DFT results

Formula, Space group, System, Theory, Remark, Result, experiment
HfS, "I41md, tetragonal", -, MS1, -, cell volume per atom 17 Å^3/atom, -
In4GaSb5, "I-4, tetragonal", -, PBEsol, -, c44 28.92 GPa; isotropic Poisson ratio (VRH) 0.285; empirically predicted hardness H_V 3.353 GPa; longitudinal wave speed c_L in a polycrystal 3.611 km s⁻¹; transverse acoustic velocity v_T in polycrystalline form 1.979 km s⁻¹; Debye temperature (elastic) 204.2 K, -
Na2AuPO4, "I-42m, tetragonal", -, PBEsol, -, frequency of the lowest Γ-point optical mode (negative values denote imaginary frequencies) -90.64 1/cm, -
Al2AsSb, "P-4m2, tetragonal", -, GAM, -, E_form 0.3 eV atom⁻¹, -
Ba4NaCuO6, "C2/m, monoclinic", -, PBEsol, doubtful: the cell and its end members may not have kept one structure, energy relative to the composition-weighted average of Ba2NaO3 and Ba2CuO3 in their Immm forms -116.1 meV atom⁻¹, -
RbAgCaH4, "I4mm, tetragonal", -, r2SCAN, doubtful, hole conductivity effective mass (directional harmonic mean) 1.187 m0, -
HfZrCO, R3m, -, HSE06, -, E_form -1.8 eV atom⁻¹, -
Ga2CrN3, "C2/m, monoclinic", -, HSE06, -, theoretical energy band gap 2.4 eV, -
Sc3Se2S, "Immm, orthorhombic", "uniaxial [001] strain of +2%, laterally clamped", r2SCAN, -, density of electronic states g(E) within roughly 0.2 eV on either side of the Fermi level 0.518 states/eV per atom; strain energy E_s 3.337 meV atom⁻¹; uniaxial normal stress (compression negative) 2.701 GPa, -
YAgTe2, "P-3m1, trigonal", -, PET-OMAD-S+D3(BJ) (machine-learned potential), -, G_H 26.52 GPa; Young's modulus (Voigt–Reuss–Hill average) 69.55 GPa; c11 91.83 GPa; c12 42.56 GPa; c13 47.23 GPa; c33 95.97 GPa, -
LuScNb2O8, "I-4m2, tetragonal", lattice fixed to that of LuScV2O8, PBEsol, -, frequency of the lowest Γ-point optical mode (negative values denote imaginary frequencies) -101.5 1/cm, -
2H-TaS2, "P63/mmc, hexagonal", uniaxial strain ε = +1.5% along [11-20], BEEF-vdW, -, cell volume per atom 21 Å^3/atom, unstrained TaS2 (P63/mmc): volume = 19.18 Å³/atom (diffraction)
Na2Al2OSe3, C2, -, PBEsol, -, E_form -1.4 eV atom⁻¹, -
ScIn3GaN5, "R3m, rhombohedral", -, r2SCAN, -, cell volume per atom 15 Å^3/atom, -
Hg6SSeTe4, P3m1, -, BEEF-vdW, doubtful: it includes the strain energy of another functional's geometry, E_form 0.0 eV atom⁻¹, -
Ca2AlBiO6, I4/m, -, r2SCAN, -, E_form -2.5 eV atom⁻¹, -